Computed values

formula; symmetry; functional; remark; result; experimental value
Tl4HgCl4; I4/m; HSE06 hybrid DFT; -; "calculated E_g (direct) 2.72 eV; calculated SOC-corrected band gap 2.32 eV; calculated SOC-corrected minimum direct gap 2.56 eV"; -
Cs₈O₃I₂; C2/m; r²SCAN+rVV10; -; "calculated E_g (direct) 1.32 eV; calculated SOC-corrected band gap 1.28 eV"; -
Y3ONS2; C2/m; HSE06 hybrid DFT; -; "calculated E_g (direct) 3.35 eV; calculated SOC-corrected band gap 3.23 eV"; -
InGaAl2O6; C2/c; GW (G0W0 from r²SCAN); -; "calculated E_g (direct) 4.54 eV; quasiparticle residue at the top of the valence band 0.79; Z_CBM 0.84; calculated SOC-corrected band gap 4.54 eV; calculated SOC-corrected minimum direct gap 4.54 eV"; -
PbCs₂F₄; I4/mmm; HSE06 hybrid DFT; -; "calculated E_g (direct) 4.53 eV; calculated SOC-corrected band gap 3.74 eV; calculated SOC-corrected minimum direct gap 3.74 eV"; -
SrPb2MgCl8; P2/m; HSE06 hybrid DFT; -; "calculated E_g (direct) 4.64 eV; calculated SOC-corrected band gap 3.95 eV; calculated SOC-corrected minimum direct gap 3.95 eV"; -
ThAuRbTe₃; Cmcm; HSE06 hybrid DFT; -; "calculated E_g (direct) 1.57 eV; calculated SOC-corrected band gap 1.41 eV; calculated SOC-corrected minimum direct gap 1.44 eV"; -
YbTm₂Se₄; Pnma; HSE06 hybrid DFT; 4f levels left out; calculated E_g (direct) 1.04 eV; -
Pr4NdN5; I4; HSE06 hybrid DFT; 4f levels left out; calculated E_g (direct) 0.65 eV; -
α-V₂Sr₂O₇; -; HSE06 hybrid DFT; -; "calculated E_g (direct) 5.10 eV; calculated SOC-corrected band gap 5.06 eV"; band gap 2.97 eV (powder, UV-visible absorption edge)
NiZnGeO₄; P4₁22; HSE06 hybrid DFT; -; calculated E_g (direct) 3.65 eV; -
BiAgSr₂O₆; P2₁/c; HSE06 hybrid DFT; -; "calculated E_g (direct) 2.52 eV; calculated SOC-corrected band gap 2.43 eV; calculated SOC-corrected minimum direct gap 2.52 eV"; -
BSe₂; P2₁/c; HSE06 hybrid DFT; -; "calculated E_g (direct) 2.67 eV; calculated SOC-corrected band gap 2.61 eV"; -
KAgHoCl5; C2/c; HSE06 hybrid DFT; 4f levels left out; calculated E_g (direct) 5.03 eV; -
AcPm₂Tl₃Te₆; C2/m; HSE06 hybrid DFT; 4f levels left out; "calculated E_g (direct) 2.02 eV; calculated SOC-corrected band gap 1.08 eV; calculated SOC-corrected minimum direct gap 1.83 eV"; -
ordered TlYTe₁.₅Se₀.₅; P3m1; HSE06 hybrid DFT; -; "calculated E_g (direct) 2.31 eV; calculated SOC-corrected band gap 0.98 eV; calculated SOC-corrected minimum direct gap 2.11 eV"; -
Cs₃TlSe₂O₈; P3̄m1; HSE06 hybrid DFT; -; "calculated E_g (direct) 5.56 eV; calculated SOC-corrected band gap 4.83 eV; calculated SOC-corrected minimum direct gap 5.38 eV"; -
SrCa3Hf4O12; Pm; GW (G0W0 from r²SCAN); -; "calculated E_g (direct) 6.78 eV; quasiparticle residue at the top of the valence band 0.78; Z_CBM 0.83; calculated SOC-corrected band gap 6.71 eV; calculated SOC-corrected minimum direct gap 6.71 eV"; -
C16H12ClFO3S; P-1; HSE06 hybrid DFT; -; "calculated E_g (direct) 4.23 eV; calculated SOC-corrected band gap 4.23 eV"; -
PuF₄; Fmmm; HSE06 hybrid DFT; -; calculated E_g (direct) 3.97 eV; -
NiMnP₂O₈; R3; HSE06 hybrid DFT; -; calculated E_g (direct) 2.23 eV; -
SnLa₂CaO₆; R3; HSE06 hybrid DFT; -; "calculated E_g (direct) 5.81 eV; calculated SOC-corrected band gap 5.54 eV; calculated SOC-corrected minimum direct gap 5.80 eV"; -
Ba₂N₂Se; C2/c; r²SCAN+rVV10; -; calculated E_g (direct) 0.72 eV; -
MgZr4O9; C2/m; GW (G0W0 from r²SCAN); -; "calculated E_g (direct) 5.75 eV; quasiparticle residue at the top of the valence band 0.77; Z_CBM 0.83; calculated SOC-corrected band gap 5.73 eV; calculated SOC-corrected minimum direct gap 5.75 eV"; -
OsAg₂RbBr₈; P1̄; HSE06 hybrid DFT; -; calculated E_g (direct) 0.19 eV; -
NaTc12Br25; P-1; HSE06 hybrid DFT; -; "calculated E_g (direct) 1.75 eV; calculated SOC-corrected band gap 1.73 eV"; -
CeKSiS₄; P2₁/m; HSE06 hybrid DFT; -; calculated E_g (direct) 3.29 eV; optical gap 2.68 eV (powder, diffuse reflectance)
Cd₂Na₂PoO₆; C2/m; r2SCAN meta-GGA; -; "calculated E_g (direct) 1.27 eV; calculated SOC-corrected band gap 1.22 eV"; -
NaLa2PaS6; R3; r²SCAN+rVV10; -; "calculated E_g (direct) 2.38 eV; calculated SOC-corrected band gap 2.23 eV"; -
C₁₅H₁₃NO₃; P1̄; HSE06 hybrid DFT; -; "calculated E_g (direct) 2.56 eV; calculated SOC-corrected band gap 2.50 eV"; -
Ba₂PF; P3m1; HSE06 hybrid DFT; -; "calculated E_g (direct) 1.91 eV; calculated SOC-corrected band gap 1.79 eV"; -
Mn₂TlK₃Br₈; P3̄m1; r²SCAN+U+rVV10; -; "calculated E_g (direct) 3.96 eV; calculated SOC-corrected band gap 3.68 eV"; -